DFT results

Compound & Symmetry & Functional & Result & observed \\
\hline
Pu₂CeO₄ & Fd3̄m, cubic & r²SCAN+U & magnetic moment 1.7 μB/atom & - \\
SnIn₂Sr & P2₁/m, monoclinic & r2SCAN & intensity reflection coefficient at 450 nm 57 %; intensity reflection coefficient at 550 nm 58 %; intensity reflection coefficient at 633 nm 58 %; intensity reflection coefficient at 650 nm 58 % & - \\
Sc₂EuTe₄ & P2/m, monoclinic & r²SCAN+rVV10 & orbital-resolved DOS at EF for Eu 5d (eV⁻¹ per Eu atom) 0.023; orbital-resolved DOS at EF for Eu 4f (eV⁻¹ per Eu atom) 1.02; orbital-resolved DOS at EF for Sc 3d (eV⁻¹ per Sc atom) 0.031; orbital-resolved DOS at EF for Te 5s (eV⁻¹ per Te atom) 0.00; orbital-resolved DOS at EF for Te 5p (eV⁻¹ per Te atom) 0.016 & - \\
Mn₂CoN₂ & I4/mmm, tetragonal & HSE06 & calculated Eg 0.0 eV & - \\
TiCu₂Fr₂S₄ & P4₂/mcm, tetragonal & r²SCAN+rVV10 & first-neighbor distance r(Ti–S) 2.27 Å; first-neighbor distance r(Cu–S) 2.35 Å; first-neighbor distance r(Fr–S) 3.62 Å & - \\
NbCo5Ga4 & P4/mmm & r2SCAN & ωp 3.09 eV; rms Fermi velocity ⟨v_F²⟩^(1/2) 3.79 ×10⁵ m/s; resistivity–mean free path product (ρλ) 21.1 ×10⁻¹⁶ Ω m²; smallest intraband plasma frequency 2.45 eV; maximum plasma energy ħω_p 3.36 eV; resistivity–mean free path product along the best axis 17.5 ×10⁻¹⁶ Ω m² & - \\
V₂Cd₂O₇ & P1̄, triclinic & r2SCAN & mean atomic volume 13 Å^3/atom & volume = 12.79 Å³/atom (296 K, diffraction) \\
Al₃Y₅Ca & P6₃/mcm, hexagonal & r2SCAN & electron occupation of the 4d subshell per yttrium atom 2.1; centroid of the occupied Y 4d PDOS (EF = 0) -1.41 eV; electron occupation of the 3p subshell per aluminum atom 2.6; centroid of the occupied Al 3p PDOS (EF = 0) -1.53 eV & - \\